MACE-MPA-0 (machine-learned potential) run on KGe2H3O5 (space group #1) finished: formation energy = -1.37 eV/atom
HISS run on rock-salt YN (space group Fm-3m), +1.5% biaxial strain in the (001) plane, other dimensions held finished: calculated minimum direct band gap = 2.156 eV, energy difference ΔE with respect to the unstrained lattice = 8.579 meV/atom, average in-plane stress (tensile positive) = 6.063 GPa [lab value: unstrained YN (Fm-3m): smallest direct gap = 1.45 eV (powder, optical absorption edge)]
WC run on CsAuMgTe2 (space group Cmme) finished: calculated minimum direct band gap = 2.319 eV
LDA (VWN) run on VSb2 (space group I4/mcm) finished: DOS within ~0.2 eV of EF = 0.901 states/eV per atom
PBEsol run on Hg2Tl4Cl3F (space group #21) finished: directional harmonic mean hole mass ⟨1/mh*⟩⁻¹ = 1.645 m_0, highest Γ-point phonon frequency of the simulation cell = 198.3 cm-1
PBEsol run on K2PdS2 (space group Immm) finished: lowest ω_opt(Γ) (< 0 if imaginary) = 88.44 cm-1
PBEsol run on ScRhPt2 (space group P4/mmm), +1% uniaxial strain along [100] finished: DOS within ~0.2 eV of EF = 0.816 states/eV per atom, mean magnitude of the group velocity on the Fermi surface = 4.302 10⁵ m/s, energy difference ΔE with respect to the unstrained lattice = 1.029 meV/atom, longitudinal stress in uniaxial tension (+) or compression (−) = 2.234 GPa
PBEsol run on ordered Cd0.2Hg0.8Se (space group #82) finished: B0 = 52 GPa
PBEsol run on MoCoSi (space group P-62m) finished: B0 = 260 GPa
r²SCAN run on Ti-V-Pt compound Ti2V2Pt (space group #139) finished: ab-plane electron-phonon resistivity at 300 K = 30.96 micro-ohm cm, c-axis electron-phonon resistivity at 300 K = 67.30 micro-ohm cm, λep = 0.680, electron mean free path λ (300 K) = 2.848 nm
r²SCAN run on ordered AlP0.5Sb0.5 (space group #160), -1.2% biaxial strain in the (0001) plane finished: cell parameter a = 4.064 Å, c-axis length = 20.39 Å, D_calc = 3.530 g/cm^3, average nearest-neighbour interatomic distance = 2.442 Å, shortest Sb nearest-neighbour distance = 2.578 Å, first-shell Sb bond distance (max.) = 2.660 Å
PET-OMAD-S (machine-learned potential) run on Cd2SnSiAs4 (space group I-4) finished: B0 = 58 GPa